DFT results

r2SCAN gives SbOCl in P4/nmm a calculated band gap of 2.12 eV.
HSE06 gives MgSn2As2 in Cmc21 (cell parameters taken from MgSn2Sb2) a calculated band gap of 0.00 eV.
r2SCAN predicts that Na3RhO4 in I4/mmm has a density of 3.759 g/cm³, a mean distance to the nearest neighbour of 2.077 Å, a lattice constant a of 5.764 Å, a lattice constant c of 6.273 Å and a mean distance from the Na site to its first shell of neighbours of 2.509 Å.
r2SCAN predicts that Zr4Ti2BSb2 in Amm2 has a density of states within about 0.2 eV of the Fermi level of 0.353 states/eV per atom.
PBEsol gives Ta4Os in I4/m a density of states within about 0.2 eV of the Fermi level of 0.584 states/eV per atom, a shear modulus (Hill average) of 94.24 GPa, a Young's modulus (Hill average) of 250.8 GPa, an elastic constant C11 of 355.0 GPa, an elastic constant C12 of 174.8 GPa and an elastic constant C13 of 197.9 GPa.
rev-vdW-DF2 gives Au3InSn3 in R-3 a density of states within about 0.4 eV of the Fermi level of 0.423 states/eV per atom.
PBEsol predicts that CsIF2 in P63/mmc has a mean electron mass of 0.87 m_e.
rVV10 gives CH7Ga3O in P-1 (under biaxial strain of -1.2% in the (010) plane) (remark: doubtful) a hole mass (harmonic mean over directions) of 1.002 m_e.
PBEsol predicts that Ca4Mg2As2BiSb in Cm (+1% uniaxial strain along [001]) has a volume of 27.7 Å³/atom.
PBEsol predicts that MgMn2O4 in Cmcm has a volume of 9.3 Å³/atom. As measured, MgMn2O4 (I41/amd) has a volume of 10.88 Å³/atom (diffraction).
r2SCAN+SOC predicts that Cs3ErV2O8 in P-3m1 has a net moment of 0.21 μB/atom.
PBEsol predicts that Rb2TeCl4Br2 in I4/mmm (uniaxial [110] strain of -0.8%) has a mean electron mass of 0.47 m_e.
LDA gives Li4HF3 in Pm-3m a volume of 7.7 Å³/atom.
r2SCAN gives CrRh2S4 in Fd-3m a volume of 17.7 Å³/atom.
B1WC predicts that C7H6FN3O4S2 in P1 (under biaxial strain of +1.2% in the (001) plane) has a calculated band gap of 4.68 eV.
PET-OMat-S (machine-learned potential) predicts that LaCoNb2O7Br in P4/mmm (-0.75% biaxial strain in the (001) plane) has an energy relative to the unstrained cell of 1.048 meV/atom and a mean in-plane stress, positive in tension of -1.439 GPa.
PET-MAD-S 1.6 (machine-learned potential) gives AgScPt2Ga2 in P-3m1 an energy of formation of -0.77 eV/atom.
HSE12 gives C6H8As2O4S in P21/m a calculated band gap of 1.98 eV.
PBEsol predicts that LN-type zinc metatitanate (uniaxial [0001] strain of +1.2%) has a volume of 10.3 Å³/atom.
SOGGA predicts that wurtzite HgTe in P63mc has an elastic constant C44 of 11.54 GPa, a Poisson's ratio (Hill average) of 0.357, a longitudinal speed of sound in a polycrystal of 2.775 km/s, a transverse speed of sound in a polycrystal of 1.309 km/s and an elastic Debye temperature of 135.2 K. In experiments on HgTe (F-43m), the Poisson's ratio is 0.35 (290 K, Hill average from single-crystal stiffnesses) and the longitudinal speed of sound is 2.76 km/s (298 K). In experiments on HgTe (cubic, F-43m), the Debye temperature is 143 K.
rSCAN predicts that TaRuCoPt in Pmmm (remark: doubtful: it includes the strain energy of another functional's geometry) has an energy of formation of -0.40 eV/atom.
DD-RSH-CAM gives C16H4F6P2Se2 in P-1 a calculated smallest direct gap of 3.056 eV.
PBEsol predicts that YPtMn in Pmma (remark: not the ground state) has a density of states within about 0.2 eV of the Fermi level of 0.766 states/eV per atom, a spin polarisation near the Fermi level of -32.50 %, a shear modulus (Hill average) of 41.89 GPa, a Young's modulus (Hill average) of 112.0 GPa, a largest spin moment on one atom of 1.503 μB and a Poisson's ratio (Hill average) of 0.337.
PBEsol gives Ca2ZrO4 in I4/mmm (remark: doubtful) a mean electron mass of 0.52 m_e.